First-principles data

| Crystal | Space group | Case | Method | Remark | Maximum zone-center phonon frequency (no LO-TO splitting) [cm⁻¹] | expt. |
|---|---|---|---|---|---|---|
| KO$_3$Br | R3m, #160 | - | DFT-PBE | without LO-TO splitting | 759 | - |
| ScCu$_2$GaO$_4$ | P$\bar{3}$m1, #164 | under biaxial strain of +3% in the (0001) plane | DFT-PBE | without LO-TO splitting | 704 | - |
| ZnIn$_2$S$_4$ | - | 2D form, in-plane strain: -2.4%, biaxial | DFT-PBE | without LO-TO splitting | 372 | - |
| SrHg | Pm$\bar{3}$m, #221 | - | DFT-r2SCAN | without LO-TO splitting | 87 | - |
| rutile TiO$_2$ | P4$_2$/mnm, #136 | - | AM05 | without LO-TO splitting | 789 | highest zone-centre phonon = 826 cm⁻¹ (rutile, B2g, highest Raman-active mode) |
| zinc-blende HgSe | - | - | PET-OMAD-S (machine-learned potential) | without LO-TO splitting | 125 | highest zone-centre phonon = 133 cm⁻¹ (90 K, Raman scattering) |
| Sn3SSeTe | Cm, monoclinic | - | PET-OMAD-S (machine-learned potential) | without LO-TO splitting | 176 | - |
| ZnTe | F$\bar{4}$3m, #216 | -1.5% strain applied along the [110] axis | DFT-PBE | without LO-TO splitting | 171 | unstrained ZnTe (zinc blende, F-43m): highest zone-centre phonon = 177 cm⁻¹ (single crystal, 300 K, off-resonance Raman) |
| SrH$_2$ | Pnma, #62 | using the BaH$_2$ cell parameters | DFT-PBEsol | without LO-TO splitting | 872 | - |
| Mn$_3$Fe$_3$Ni$_2$ | P4mm, #99 | - | SevenNet-0 (machine-learned potential) | without LO-TO splitting | 326 | - |
| 1T-PtSe$_2$ | - | - | r2SCAN+rVV10 | without LO-TO splitting | 227 | - |
| Ir3Si | Pm-3m | on the lattice of Ni3Si | SevenNet-l3i5 (machine-learned potential) | without LO-TO splitting | 355 | - |